Calculated properties

Task: estimate the DFT-r2SCAN result for Zr2CAl MAX phase (P63/mmc) (on the lattice of Zr2CSn).
Answer: computed band gap 0.00 eV

Task: estimate the DFT-PBE result for Ge7Si3 (R3m) (at 1 GPa).
Answer: computed band gap 0.43 eV

Task: estimate the GW (G0W0@PBE) result for LiZnN (F-43m).
Answer: computed band gap 1.08 eV
In experiments on it, the band gap is 1.98 eV (photoacoustic spectroscopy).

Task: estimate the DFT-HSE06 result for HfTi3O8 (C2/m).
Answer: computed band gap 3.44 eV